NO2Cl [P21] by optB86b-vdW → calculated lowest direct bandgap 3.10 eV
hexagonal ZrPtP [P6̄m2] by r2SCAN meta-GGA → ρ 10.33 g/cc, energy relative to competing phases 61 meV per atom, cohesion energy 6.14 eV/atom, electronic DOS g(E_F) 0.57 per eV per atom
trigonal PbBr₂ [P3̄] by r2SCAN meta-GGA → ρ 5.55 g/cc, energy relative to competing phases 19 meV per atom, cohesion energy 2.88 eV/atom; vs measured: PbBr2 (Pnma): density 6.66 g/cm³, cohesive energy 2.42 eV per atom (heats of formation)
CaAlSiO4(OH) [P212121] by HSE06 hybrid DFT → calculated energy gap 7.3 eV
sodalite (Na₄Al₃Si₃O₁₂Cl) by r2SCAN meta-GGA → maximum electromechanical coupling coefficient k_t² 1.7 %, d_33,max 3.9 pC/N, e_33,max 0.28 C m⁻², largest thin-film transverse piezoelectric coefficient e31,f 0.24 C m⁻², g_33,max 89.4 mV m/N, max. harvester FoM e31,f²/ε 1.4 GPa
rhombohedral SrSiH₆ [R3̄m], temperature: 600, doping: 21 by a constant relaxation time in r²SCAN with spin-orbit coupling → CRTA Seebeck coefficient α at a p-type doping level of 10²¹ cm⁻³ and 600 K 231 μV K⁻¹
CuZn4Te4Br [Cm] by r2SCAN meta-GGA → r2SCAN starting-point direct band gap 1.56 eV
trigonal Ca₂CuBe₂As₃ [P3m1] by r²SCAN+rVV10 → volume 19 A^3/atom
rhombohedral KNa(CN)₂ [R3̄m] by the Bethe-Salpeter equation (on r²SCAN's bands) → BSE binding energy of the lowest singlet exciton 3.058 eV, E(first bright exciton) − E(S_1) 0.000 meV, offset above S_1 of the lowest singlet exciton that is not optically dark 0.000 meV, total oscillator strength per unit volume of the lowest-energy bright exciton 1.00 per nm³, lowest bright exciton oscillator strength for optimally polarised light 1.5 per nm³, ΔE_ST 1347.1 meV
orthorhombic Rb₂Ni₃S₄ [Fmmm] by r²SCAN+rVV10 → E_form -0.9 eV/atom
hexagonal PI₃ [P6₃] by HSE06 hybrid DFT → calculated lowest direct bandgap 2.75 eV
trigonal LiBe₂As₂ [P3̄m1] by r2SCAN meta-GGA → volume 16 A^3/atom
tetragonal PtAl₅ [I4/mcm] by r2SCAN meta-GGA → magnetic moment 0.0 Bohr magnetons per atom
tetragonal K₂TiGeSe₄ [I4̄2m] by r²SCAN+rVV10 → ρ 3.87 g/cc, cohesion energy 3.82 eV/atom
trigonal Sn₄Se₃I₂ [P3̄m1] by r²SCAN+rVV10 → volume 31 A^3/atom
MnP-type NiSi [Pnma] by PBEsol, at 300 K with vibrations → PBEsol volume at 300 K including vibrational effects 11.93 A^3/atom; vs measured: volume 12.09 Å³/atom (diffraction)
trigonal NHF₆ [P3m1] by HSE06 hybrid DFT → calculated energy gap 5.2 eV
rhombohedral TlAlO₂ [R32] by HSE06 hybrid DFT → calculated lowest direct bandgap 3.80 eV, ρ 7.29 g/cc, energy relative to competing phases -4 meV per atom
beta-SnS [Cmcm] by HSE06 hybrid DFT → calculated lowest direct bandgap 1.05 eV; vs measured: SnS (α, orthorhombic): smallest direct gap 1.3 eV
SrGa3 [I41/amd] by r²SCAN+rVV10 → E_form -0.5 eV/atom
Li5ReN4 [Pmmn] by HSE06 hybrid DFT → calculated energy gap 4.1 eV
triclinic RbSO₄F [P1̄] by HSE06 hybrid DFT → calculated energy gap 5.2 eV
wurtzite-derived Zn₂SbN₃ [Cmc2₁] by r²SCAN+rVV10 → volume 13 A^3/atom
tetragonal PbGaI₅ [I4̄] by r²SCAN+rVV10 → volume 41 A^3/atom